Calculated properties

DFT-PBEsol run on Cd3HgTe4 in R3m finished: formation energy per atom = -0.32 eV/atom
PET-OMAD-S (machine-learned potential) run on TiTaAlC in P-3m1 finished: formation energy per atom = -0.68 eV/atom
MACE-MPA-0 (machine-learned potential) run on rhombohedral La2 O6 Si1 Zn1 in R-3 finished: formation energy per atom = -3.00 eV/atom
DFT (r2SCAN) run on trigonal Cl6 Hg1 In1 Tl1 in P312 finished: formation energy per atom = -1.15 eV/atom
DFT-PBEsol run on tetragonal Mo5 Si4 Ti1 in P4/mmm finished: formation energy per atom = -0.21 eV/atom
hybrid DFT (HSE06) run on monoclinic Ga1 Ge1 in Cm finished: formation energy per atom = 0.14 eV/atom
DFT-PBEsol run on orthorhombic In1 Mg2 in Immm finished: formation energy per atom = -0.10 eV/atom
hybrid DFT (HSE06) run on monoclinic Au2 Cl2 Cs1 F4 Rb1 in Cm (remark: doubtful: it includes the strain energy of another functional's geometry) finished: formation energy per atom = -1.58 eV/atom
MACE-MPA-0 (machine-learned potential) run on trigonal Hg2 Se1 Te3 Zn2 in P3m1 finished: formation energy per atom = -0.34 eV/atom
AM05 run on hexagonal Pt1 Si1 Ti1 in P63mc finished: formation energy per atom = -1.00 eV/atom
DFT (LDA) run on Al4S4TeSe in Cm finished: formation energy per atom = -0.94 eV/atom
DFT (r2SCAN) run on orthorhombic manganese aluminum germanide in Pnma finished: formation energy per atom = -0.03 eV/atom
DFT (LDA) run on PtTa2S3Se3 in P3m1 (remark: doubtful: it includes the strain energy of another functional's geometry) finished: formation energy per atom = -0.79 eV/atom
r2SCAN+rVV10 run on trigonal Hf1 Pb1 S3 Te1 in P3m1 finished: formation energy per atom = -0.94 eV/atom
DFT-PBEsol run on TaRhRu2 in I-4m2 finished: formation energy per atom = -0.26 eV/atom
hybrid DFT (HSE06) run on monoclinic Ir2 S1 Se5 Zr1 in Cm (remark: doubtful: it includes the strain energy of another functional's geometry) finished: formation energy per atom = -0.74 eV/atom
DFT (r2SCAN) run on chalcopyrite BeGeN2 finished: formation energy per atom = -0.76 eV/atom
PET-MAD-S 1.6 (machine-learned potential) run on cubic K1 N2 P1 in Fd-3m finished: formation energy per atom = -0.72 eV/atom
r2SCAN+SOC run on rhombohedral I5 Li1 Na4 in R-3m (remark: doubtful: it includes the strain energy of another functional's geometry) finished: formation energy per atom = -1.56 eV/atom
DFT-PBEsol run on cubic Sc1 Ti1 W4 in F-43m finished: formation energy per atom = 0.05 eV/atom
PET-OMAD-S (machine-learned potential) run on rhombohedral Al4 Cd1 P4 Se1 in R3m finished: formation energy per atom = -0.54 eV/atom
DFT-PBEsol run on C40 titanium disilicide finished: formation energy per atom = -0.66 eV/atom [experiment: TiSi2 (Fddd): formation enthalpy = -170.9 kJ/mol (powder, high-temperature calorimetry)]
DFT (LDA) run on tetragonal Ge1 Si1 V1 in I4mm finished: formation energy per atom = -0.33 eV/atom
DFT (r2SCAN) run on orthorhombic Nb1 Ti5 in Cmmm (remark: doubtful: it includes the strain energy of another functional's geometry) finished: formation energy per atom = 0.11 eV/atom
N12 run on Au6Sb3Te2Se in Cm (remark: doubtful: it includes the strain energy of another functional's geometry) finished: formation energy per atom = 0.04 eV/atom
r2SCAN-L run on tetragonal Al2 Ga1 Mg1 Zn1 in I4mm (remark: doubtful: it includes the strain energy of another functional's geometry) finished: formation energy per atom = -0.04 eV/atom
DFT-PBEsol run on Pt2CuIn in Fm-3m finished: formation energy per atom = -0.29 eV/atom
DFT-PBEsol run on monoclinic As1 Ga1 In1 N1 in Pm finished: formation energy per atom = 0.04 eV/atom
hybrid DFT (HSE06) run on L12 Cu3Ag in Pm-3m finished: formation energy per atom = 0.06 eV/atom
vdW-DF3-opt2 run on rhombohedral Cu6 S1 Se3 in R3 finished: formation energy per atom = -0.10 eV/atom
hybrid DFT (HSE06) run on tetragonal Al3 C1 W8 in P422 finished: formation energy per atom = 0.33 eV/atom
DFT (LDA) run on HgZn2SSe2 in P3m1 finished: formation energy per atom = -0.54 eV/atom